First-principles data

| Formula | Space group | experimental value | Theory | Remark | Result |
|---|---|---|---|---|---|
| hambergite (Be2(BO3)(OH)) | - | - | r²SCANh | - | heat of formation -2.56 eV per atom |
| delta-titanium hydride | No. 225 | volume 7.25 Å³/atom (diffraction) | BEEF-vdW | - | average volume per atom 7.2 Å³/atom |
| ferroelectric LiTaO3 | R3c | smallest direct gap 4.9 eV (298 K) | r²SCAN0 | - | calculated minimum vertical gap between the valence and conduction bands 6.63 eV |
| SrSn2Se4 | No. 43 | - | HSE06+D3 | it relaxed far from the starting structure | calculated minimum vertical gap between the valence and conduction bands 1.86 eV |
| YCd4O(BO3)3 | No. 8 | - | optB86b-vdW | - | lattice parameter a 7.940 Å; b 15.762 Å; c 3.494 Å; β 99.73 ° |
| type-I clathrate Ba4Cu3Ge20 | - | volume 22.53 Å³/atom (diffraction) | PBE0 | - | average volume per atom 22.7 Å³/atom |
| AgAuTe4 | P2/c | bulk modulus 41.1 GPa (low-pressure monoclinic P2/c, single crystal, 300 K, high-pressure XRD) | PBE+D3 | - | bulk modulus B 40 GPa |
| hexagonal Pd2Ge | No. 189 | a = 6.712, c = 3.408 Å (Fe2P type) | LAK | - | lattice parameter a 6.795 Å; c 3.601 Å |
| samarium chromite (SmCrO3) | No. 62 | - | r²SCAN | 4f levels left out | calculated band gap 2.51 eV |
| cesium chromate (Cs2CrO4) | No. 62 | volume 20.71 Å³/atom (diffraction) | GGA-PBE | - | average volume per atom 22.6 Å³/atom |
| GdFeO3 | Pnma | volume 11.50 Å³/atom (diffraction) | PBE+U | - | average volume per atom 11.8 Å³/atom |
| parawollastonite-type cadmium metasilicate | - | band gap 5.1 eV (powder, 10 K, synchrotron UV-VUV luminescence excitation edge) | revTPSS | - | calculated band gap 2.75 eV |
| BaLa2In2Se7 | No. 55 | - | GGA-PBE | - | calculated band gap 0.76 eV |
| scheelite-type lead molybdate | - | refractive index 2.38 (scheelite type, single crystal, at 633 nm), size of the birefringence 0.122 (wulfenite, at 589 nm) | r²SCAN | of the electrons alone, at long wavelengths | refractive index n 2.21; refractive index anisotropy (Δn) 0.0872 |
| GdCOB (Ca4GdO(BO3)3) | No. 8 | - | revPBE+D3 | - | bulk modulus B 100 GPa |
| perovskite barium zirconium sulfide | - | band gap 1.88 eV (powder, diffuse reflectance) | r²SCANh | - | calculated minimum vertical gap between the valence and conduction bands 1.88 eV |
| fluorite-type yttrium dihydride | - | a = 5.199 Å (fluorite type) | r²SCAN+rVV10 | - | lattice parameter a 5.188 Å |
| MgFe2O4 | Imma | - | RPBE | without LO-TO splitting | highest-frequency Γ mode without LO–TO splitting 590 cm-1 |
| α-BiB3O6 | C2 | refractive index 1.7854 (single crystal, middle principal value) | GGA-PBE | it relaxed far from the starting structure; of the electrons alone, at long wavelengths | refractive index n 1.83; refractive index anisotropy (Δn) 0.189 |
| YAuGe | No. 186 | a = 4.406, c = 7.301 Å (single crystal, 295 K, single-crystal X-ray diffraction) | r²SCAN+D4 | - | lattice parameter a 4.414 Å; c 7.368 Å |
| Na2In2GeS6 | No. 9 | a = 12.165, b = 7.821, c = 12.236 Å (single crystal, 293 K, single-crystal X-ray diffraction, on the paper's own axes) | rev-vdW-DF2 | - | lattice parameter a 12.224 Å; b 7.817 Å; c 12.373 Å; β 109.06 ° |
| CaBi2 | Cmcm | volume 30.82 Å³/atom (diffraction) | HSEsol | - | average volume per atom 29.9 Å³/atom |
| hcp Sc | P63/mmc | shear modulus 29.1 GPa (CRC handbook value), Young's modulus 75.2 GPa (298 K), Poisson's ratio 0.279 (polycrystal, 295 K), C11 98.1 GPa (α, close-packed hexagonal, single crystal, 300 K), C12 39.7 GPa (295 K, measured values compiled by Hearmon), C13 29.4 GPa (single crystal) | r²SCAN+D4 | - | modulus of elasticity in shear (isotropic) 37.7 GPa; E (polycrystalline average) 92.9 GPa; Poisson's ratio of a randomly oriented polycrystal 0.233; C11 111 GPa; C12 44.2 GPa; C13 21.5 GPa |
| zinc telluride (ZnTe) | No. 216 | band gap 2.26 eV | r²SCAN+D4 | - | calculated band gap 1.85 eV |